Simulation summary

- double perovskite Sr2MnMoO6 (P21/c): r²SCAN largest atomic moment 4.01 μB, magnetisation 0.00 T, lead of parallel spins over the best other order -36 meV per magnetic atom [lab value: ordered moment = 4.17 μB (for Mn, 1.8 K, neutron powder diffraction)]
- triclinic WP2Se7 (P-1): r2SCAN+rVV10 calculated band gap 1.04 eV
- tetragonal Ni3Pd5Ag (I4mm): r²SCAN shear modulus 58 GPa, Young's modulus 156 GPa
- orthorhombic NiFe2Se3 (Pmmn), u: 6.2, double counting: fixed, kelvin: 600: PBEsol+DMFT at 600 K with U = 6.2 eV and a fixed double counting, paramagnetic paramagnet's gap by DMFT 0.0 eV, mass enhancement by DMFT 2.75, electronic heat capacity coefficient γ by DMFT, per formula unit 45.6 mJ/(mol K²), paramagnet's largest lasting local moment along one axis by DMFT 1.70 μB, largest instantaneous local moment along one axis by DMFT 2.41 μB
- orthorhombic MgSnSe (Cmcm): r2SCAN+rVV10 magnetic moment 0.00 μB/atom
- monoclinic Bi2Cu2O5 (C2/m): r2SCAN+rVV10 density 8.73 g/cm³, energy above competing phases 122 meV/atom, cohesive energy 4.07 eV/atom
- monoclinic Ba2CuTaTe5 (Pm): r²SCAN density 6.15 g/cm³, energy above competing phases 80 meV/atom, cohesive energy 4.09 eV/atom, states at Fermi level 0.27 per eV per atom
- LaFe4Ga8 (I4/mmm): r²SCAN density 7.63 g/cm³, energy above competing phases 52 meV/atom, cohesive energy 3.72 eV/atom, states at Fermi level 0.39 per eV per atom
- Co2NiP (I-4): r2SCAN+rVV10 volume 10.6 Å³/atom
- monoclinic Y2TiSnO6 (P21/m): r2SCAN+rVV10 volume 14.8 Å³/atom
- Co2Be (I4/mcm), (312) surface: PBEsol work function 4.77 eV
- Sr8ScAl3Ru4O24 (Pm-3m): HSE06 calculated band gap 1.76 eV
- Sc2Ti2O7 (C2/m): HSE06 calculated band gap 5.51 eV
- monoclinic CuFe2SnC2O4F12(110) (C2/c): r2SCAN+rVV10 (remark: perhaps lowered by a distortion) surface energy 0.52 J/m2
- orthorhombic KGaTe2 (Fdd2): r2SCANh volume 36.5 Å³/atom
- monoclinic Nb4Ge3 (P2/m): r²SCAN formation energy -0.49 eV/atom
- hexagonal CaB2O4 (P63): r²SCAN density 3.34 g/cm³, cohesive energy 6.60 eV/atom [lab value: CaB2O4 (calciborite, Pccn): density = 2.88 g/cm³ (directly measured, natural mineral)]
- orthorhombic Al(C2N3)(CN2) (Cmcm): r2SCAN+rVV10 magnetic moment 0.00 μB/atom
- Mn5AgGe4 (R-3): r²SCAN volume 15.2 Å³/atom
- Cu2TiO4 (P-1): r²SCAN volume 11.7 Å³/atom
- Zr2TiN4 (Amm2): r²SCAN volume 11.3 Å³/atom
- monoclinic Ca4AuSb3 (P21/m): r²SCAN density 4.78 g/cm³, energy above competing phases 58 meV/atom, cohesive energy 3.48 eV/atom, states at Fermi level 0.21 per eV per atom
- orthorhombic OsRe3O8 (Immm): r²SCAN volume 10.8 Å³/atom
- orthorhombic Zn3CoTaN4 (Cmm2): r²SCAN largest atomic moment 1.52 μB, magnetisation 0.00 T, lead of parallel spins over the best other order -19 meV per magnetic atom